Calculated properties

Within PET-MAD-S 1.6 (machine-learned potential), Ti2KCP [P4mm, tetragonal] is found to have a heat of formation of -0.57 eV per atom.
Within r2SCAN meta-GGA, MoCrN2 [P-3m1, trigonal] is found to have a heat of formation of -0.49 eV per atom.
Mg4CaBaP4 [P2/m, monoclinic] was studied in DFT (PBE) (remark: doubtful: it includes the strain energy of another functional's geometry), where its heat of formation equals -0.95 eV per atom.
Within DFT (PBEsol), SnNaCsF6 [P3m1, trigonal] is found to have a heat of formation of -2.68 eV per atom.
NbVNa2O6 [Fm-3m, cubic] was studied in WC (remark: doubtful: it includes the strain energy of another functional's geometry), where its heat of formation equals -2.35 eV per atom.
MoVTe4 [P-6m2, hexagonal] was studied in rev-vdW-DF2, where its heat of formation equals -0.28 eV per atom.
AlIn2ScO6 [Cm, monoclinic] was studied in DFT (PBEsol) (remark: doubtful: it includes the strain energy of another functional's geometry), where its heat of formation equals -2.35 eV per atom.
Within DFT-LDA, WSnTe4 [P3m1] (remark: doubtful: it includes the strain energy of another functional's geometry) is found to have a heat of formation of 0.12 eV per atom.
FeHfSr2O6 [Fm-3m, cubic] was studied in TPSS (remark: doubtful: it includes the strain energy of another functional's geometry), where its heat of formation equals -2.71 eV per atom.
Within MACE-MPA-0 (machine-learned potential), Rh6MgP4 [P-6m2, hexagonal] is found to have a heat of formation of -0.75 eV per atom.
Within rev-vdW-DF2, W3TaS2Se6 [Pm, monoclinic] (remark: doubtful: it includes the strain energy of another functional's geometry) is found to have a heat of formation of -0.69 eV per atom.
GeSiO4 [I-4, tetragonal] was studied in DFT (PBE), where its heat of formation equals -2.20 eV per atom.
Ni3Ba2P4 [Ibam, orthorhombic] was studied in DFT (PBE), where its heat of formation equals -0.75 eV per atom.
GaFeNi3Ge3 [Pmc21, orthorhombic] was studied in DFT (PBE), where its heat of formation equals -0.26 eV per atom.
Within DFT (PBE), Ni4As3Bi [Pmm2, orthorhombic] is found to have a heat of formation of -0.19 eV per atom.
Al2NP [R3m, rhombohedral] was studied in DFT-LDA, where its heat of formation equals -0.89 eV per atom.
Within DFT-LDA, NiNa5SC2 [P4/mmm, tetragonal] (remark: doubtful: it includes the strain energy of another functional's geometry) is found to have a heat of formation of 0.45 eV per atom.
Ge2Bi2Te5 [Cm, monoclinic] was studied in DFT (PBE), where its heat of formation equals -0.11 eV per atom. In the lab, Ge2Bi2Te5 (P-3m1) shows a formation enthalpy of -210 kJ/mol (powder, 298 K, EMF of concentration cells).
Within DFT-LDA, Cd2SeTe [R-3m, rhombohedral] (remark: doubtful: it includes the strain energy of another functional's geometry) is found to have a heat of formation of -0.32 eV per atom.
Within DFT (PBE), NbZrC2 [Pmmn, orthorhombic] (remark: doubtful: it includes the strain energy of another functional's geometry) is found to have a heat of formation of -0.78 eV per atom.
Within WC, Hf3Si3N8 [C2, monoclinic] (remark: doubtful: it includes the strain energy of another functional's geometry) is found to have a heat of formation of -1.24 eV per atom.
PbLiN [P42/mmc, tetragonal] was studied in r2SCAN+rVV10 (remark: doubtful: it includes the strain energy of another functional's geometry), where its heat of formation equals 0.13 eV per atom.
Within MACE-MPA-0 (machine-learned potential), ZrNbSr2O6 [P4/mmm, tetragonal] is found to have a heat of formation of -3.11 eV per atom.
SnZnAg2S4 [Pmn21, orthorhombic] was studied in r2SCAN+D3(BJ)-ATM, where its heat of formation equals -0.54 eV per atom.
SrCa2Ni3O6 [Cmmm] was studied in r2SCAN meta-GGA (remark: doubtful: it includes the strain energy of another functional's geometry), where its heat of formation equals -2.04 eV per atom.
Within optB88-vdW, YZn5 [P6/mmm] (remark: doubtful: it includes the strain energy of another functional's geometry) is found to have a heat of formation of -0.29 eV per atom.
Within DFT (PBEsol), SnPtAlLi [F-43m, cubic] is found to have a heat of formation of -0.56 eV per atom.
Within DFT (PBEsol), HCrO2 [Cmcm, orthorhombic] (remark: doubtful: it includes the strain energy of another functional's geometry) is found to have a heat of formation of -1.64 eV per atom. When Cr2O3(H2O) (phase not stated) is measured, the formation enthalpy is -358 kcal/mol (298 K).
Within DFT (PBEsol), CaCrF4 [I4/mcm] (spins ferromagnetic) is found to have a heat of formation of -3.08 eV per atom.
MoHfTa2Se8 [P3m1, trigonal] was studied in vdW-DF-cx (remark: doubtful: it includes the strain energy of another functional's geometry), where its heat of formation equals -0.85 eV per atom.
Within DFT (PBEsol), CdGeAs4P2 [P-6m2, hexagonal] is found to have a heat of formation of 0.13 eV per atom.
Within DFT-LDA, Ni4Co3Ge4 [P3m1, trigonal] is found to have a heat of formation of -0.27 eV per atom.